monoclinic Y2SnGeO7 [Cm, #8] | DFT-r2SCAN (remark: doubtful) | hole mass (harmonic mean over directions): 3.407 m_e
orthorhombic sodium iron trifluoride [Cmcm, #63] | DFT (LDA) | net moment: 0.8 μB/atom
hexagonal AgCuIn [P-6m2, #187] | DFT-PBEsol | volume: 17 Å³/atom
tetragonal Hf2ZrTiO8 [P-42m, #111] | DFT (LDA) (remark: doubtful) | mean electron mass: 1.84 m_e
tetragonal Pd9NiSn2 [P4/mmm, #123] | PET-OMat-S (machine-learned potential) | lowest optical phonon at the zone centre (negative if imaginary): 63.52 cm⁻¹
hexagonal HfMnC [P-62m, #189] | HSE03 | density of states within about 0.2 eV of the Fermi level: 0.191 states/eV per atom
monoclinic V10Fe [C2/m, #12] | TM | volume: 13 Å³/atom
tetragonal MoFe2Pt3 [P4/mmm, #123], (001) plane strained biaxially by -2.4% | DFT-PBEsol | net moment: 1.0 μB/atom
orthorhombic Lu2ZnSi2 [Immm, #71] | optPBE-vdW | volume: 19 Å³/atom
tetragonal CrNb9 [P4/mmm, #123], keeping the TiNb9 lattice | DFT-r2SCAN | density of states within about 0.2 eV of the Fermi level: 1.478 states/eV per atom
tetragonal CoMn [P4/mmm, #123] | DFT-r2SCAN (remark: doubtful: the cell isn't fully relaxed) | net moment: 0.7 μB/atom
triclinic C7H5Br2NO2 [P-1, #2], under an applied pressure of 4.5 GPa | MACE-MPA-0+D3(BJ) (machine-learned potential) | volume: 11 Å³/atom; vs experimental value: C7H5Br2NO2 (P-1) at ambient pressure: volume = 12.35 Å³/atom (293 K, diffraction)
orthorhombic Cs3NbO4 [Imm2, #44] | DFT-PBEsol | volume: 26 Å³/atom
monoclinic Cu2HgO3 [C2/m, #12] | MACE-MPA-0 (machine-learned potential) | volume: 12 Å³/atom
monoclinic Mg4HgPbSe4Te2 [Cm, #8], (010) plane strained biaxially by +3% | DFT-HSE06 | calculated smallest direct gap: 1.927 eV | energy relative to the unstrained cell: 7.999 meV/atom | mean in-plane stress, positive in tension: 1.480 GPa
rhombohedral CdPb2Br6 [R-3m, #166] | rev-vdW-DF2 (remark: doubtful: it includes the strain energy of another functional's geometry) | energy of formation: -1.1 eV/atom